Simulation summary

r2SCAN+U predicts that Cs3NiO2(O2)2 (P1) has a volume of 23 A^3/atom.
DFT-r2SCAN gives KSc(CO3)2 (R-3m) a volume of 13 A^3/atom.
r2SCAN+U gives Sr4Fe3ZrO12 (R-3) a volume of 12 A^3/atom.
DFT-PBE gives YCoIrGa2 (P4/nmm) a volume of 17 A^3/atom.
r2SCAN+rVV10 gives Ag2CdSnTe4 (I4/mmm) (no spin) a volume of 27 A^3/atom.
DFT-PBEsol predicts that FeTiSiO5 (Cc) has a volume of 11 A^3/atom.
r2SCAN+rVV10 predicts that Sc2SnF8 (Cmmm) has a volume of 17 A^3/atom.
In experiments on (C5H6S4Br)2(Br2)(Br3)2 (P-1), the volume is 18.07 Å³/atom (150 K, diffraction). r2SCAN+D4 gives (C5H6S4Br)2(Br2)(Br3)2 (P-1) a volume of 18 A^3/atom.
r2SCAN+U predicts that Li3NiMn2O6 (C2) has a volume of 9 A^3/atom.
DFT-r2SCAN gives Y2Ni2Ir2P3 (I-4m2) a volume of 16 A^3/atom.
DFT-r2SCAN gives Cr4OS5 (C2) a volume of 16 A^3/atom.
DFT-r2SCAN predicts that LaFe2P2 (I4/mmm) has a volume of 17 A^3/atom.
DFT-r2SCAN predicts that Ra3Mo2O5N2 (I4/mmm) has a volume of 16 A^3/atom.
Measurements on Mg2Si (Fm-3m) find a volume of 21.34 Å³/atom (diffraction). r2SCAN+rVV10 gives cubic dimagnesium silicide a volume of 21 A^3/atom.
DFT-PBE gives TiIrCu (I4mm) a volume of 14 A^3/atom.
DFT-PBE predicts that YHfNbO6 (P312) has a volume of 13 A^3/atom.
DFT-HSE06 gives Ca2CuFeN2 (P4_2/mcm) a volume of 16 A^3/atom.
In experiments on AgBiTe2 (P-3m1), the volume is 29.89 Å³/atom (diffraction). rev-vdW-DF2 predicts that AgBiTe2 (silver bismuth ditelluride) (P3m1) has a volume of 33 A^3/atom.
DFT-HSE06 gives Sr2AlNbO6 (Fm-3m) a volume of 12 A^3/atom.
DFT-PBE gives LaRh3Si2 (P6/mmm) a volume of 17 A^3/atom.
As measured, Li2O (Fm-3m) has a volume of 8.19 Å³/atom (diffraction). DFT-PBE predicts that antifluorite dilithium oxide has a volume of 8 A^3/atom.
As measured, MgCO3 (R-3c) has a volume of 9.31 Å³/atom (diffraction). DFT-PBE predicts that MgCO3 (magnesium carbonate) (Pmmn) has a volume of 10 A^3/atom.
DFT-PBE predicts that La4Rh3Te4 (Imm2) has a volume of 27 A^3/atom.
DFT-PBE predicts that Lu2Fe3Co (R-3m) has a volume of 15 A^3/atom.
DFT-PBE gives LiLuPtGe (F-43m) a volume of 17 A^3/atom.
vdW-DF3-opt2 predicts that TlCuSe (P4/nmm) has a volume of 23 A^3/atom.
DFT-r2SCAN predicts that Co8Ni3Cu3 (P-6m2) has a volume of 11 A^3/atom.
DFT-r2SCAN gives Li2Ca5B2N6 (P2/m) a volume of 14 A^3/atom.
r2SCAN+U gives KMn2O3 (Cmc2_1) a volume of 15 A^3/atom.
Experiment gives HgO (Imm2) a volume of 16.13 Å³/atom (diffraction). r2SCAN+rVV10 gives HgO (mercury monoxide) (I4/m) a volume of 18 A^3/atom.
DFT-r2SCAN predicts that Pd5CdAs (P4/mmm) has a volume of 16 A^3/atom.
Measurements on K2Ta3Cl9 (C2/m) find a volume of 25.31 Å³/atom (293 K, diffraction). rev-vdW-DF2 predicts that K2Ta3Cl9 (C2/m) has a volume of 25 A^3/atom.